Calculated properties

Within r2SCAN, ZrGa₂Al₂C₄ (No. 164) (no spin) is found to have a ΔEf of -0.1 eV per atom.

Within r2SCAN, Y₂AuGa₃ (No. 156) is found to have a magnetic moment per atom of 0.0 Bohr magnetons per atom.

Measurements on LaNbO4 (C2/c) find a band gap of 4.35 eV (monoclinic fergusonite, powder, UV-vis diffuse reflectance). fergusonite lanthanum niobate was studied in r2SCAN+U, where its computed electronic band gap equals 4.3 eV.

Experiment gives FeSi2 (Cmce) a Young's modulus of 205 GPa. Within r2SCAN, FeSi2 (Cmce) is found to have a shear modulus μ of 147 GPa and a Young's modulus E of 354 GPa.

Within r2SCAN, the (30-31) face of YRu₃Si₂ (No. 191) is found to have a work function of 4.3 eV.

Within PBE0, Ba₄CaCuSi₈B₄O₂₈ (No. 42) (remark: the magnetic order is undecided) is found to have a largest atomic magnetic moment of 0.78 μB and a saturation magnetisation μ_0M_s of 0.02 T.

YBi2O4I (P4/mmm) was studied in r2SCAN+rVV10, where its density equals 7.94 g cm⁻³, its E_compound − E_competing phases equals -66 meV per atom and its cohesive energy equals 4.91 eV per atom.

Within r2SCAN, the (101) face of ErZn₁₂ (No. 139) (remark: on the first side of (101), next to Er and Zn) is found to have a r²SCAN barrier height ΔE‡ for dissociating adsorbed H₂ of 0.64 eV, an activation barrier Ea for dissociative adsorption of H₂(g) calculated with the r2SCAN functional of 0.376 eV, a H₂ dissociated-state energy with the fragments next to each other (r2SCAN meta-GGA) of -0.22 eV and an energy of the H₂ dissociation transition state with the r2SCAN functional of 0.38 eV.

NaI₃O₈ (No. 81) was studied in r2SCAN, where its incompressibility equals 19 GPa.

NiSn₂ (No. 58) was studied in r2SCAN, where its V/N equals 21 Å^3/atom.

bilayer manganite Sr₂NdMn₂O₇ was studied in r2SCAN, where its density equals 6.10 g cm⁻³, its E_compound − E_competing phases equals -1 meV per atom and its N(EF) equals 0.08 per eV per atom.

SrHgO₂ (No. 166) was studied in HSE06, where its computed direct gap Eg^dir equals 4.26 eV, its computed E_gap with SO coupling equals 3.98 eV, its density equals 6.52 g cm⁻³ and its E_compound − E_competing phases equals -193 meV per atom.

Nb7B6C3 (Cmmm) was studied in r2SCAN, where its incompressibility equals 296 GPa.

Ti2TaC2 (C2/m) was studied in r2SCAN, where its incompressibility equals 220 GPa.

Within the study of a defect in HSE06 (on r2SCAN+rVV10's structures), a Sn dopant on a Ga site (Sn_Ga) in Mg₂Ga₂SeS₄ (No. 164) is found to have a HSE06 donor ionization energy of 0.72 eV, a HSE06 acceptor ionisation energy of the defect, measured from the top of the valence band of 0.76 eV and a HSE06 energy separation between the deepest defect level and the nearest band edge of 0.62 eV.

Interstitial N in Pt2Si (I4/mmm) was studied in r2SCAN, where its E_bind (single N interstitial) equals -3.22 eV, its excess volume of the cell with one added N atom over the pristine cell equals 7.3 Å^3 and its total magnetic moment of the cell with one extra N atom relative to the pristine cell equals 0.00 μB.

Within r2SCAN, Cu₃InO₆ (No. 148) is found to have a ΔEf of -0.7 eV per atom.

The (001) surface of NbPd5Ag2 (I4/mmm) was studied in r2SCAN, where its E_ads(H) from r2SCAN equals -0.28 eV, its E_ads(S) from r2SCAN equals -2.091 eV and its E_ads(H) − E_ads(S) (r2SCAN) equals 1.81 eV.

Within r2SCAN, rutile palladium dioxide (remark: the magnetic order is undecided) is found to have a largest atomic magnetic moment of 0.05 μB, a saturation magnetisation μ_0M_s of 0.05 T, a magnitude of the spin polarisation P at the Fermi energy of 29 % and an energy of the lowest non-ferromagnetic order relative to the ferromagnetic state of 0.0 meV per magnetic atom.

The (0001) surface of In6SnBr8 (R-3) was studied in r2SCAN+rVV10, where its E_surf equals 0.1 J/m^2.

Mg₄Mo₂O₉ (No. 165) (no spin) was studied in r2SCAN+U, where its ΔEf equals -2.5 eV per atom.

Within r2SCAN, interstitial Ne in ZrNbC2 (R-3m) is found to have an E_bind (single Ne interstitial) of -8.42 eV, an excess volume of the cell with one added Ne atom over the pristine cell of 13.7 Å^3 and a total magnetic moment of the cell with one extra Ne atom relative to the pristine cell of 0.00 μB.

A neutral Ba vacancy in BaAg2Al3 (P6/mmm) was studied in r2SCAN, where its M_tot(with vacancy) − M_tot(pristine) equals 0.00 μB.

Within r2SCAN, Sr₃Rh(CN)₃ (No. 176) is found to have a density of 3.98 g cm⁻³, an E_compound − E_competing phases of -46 meV per atom and a cohesive energy of 5.53 eV per atom.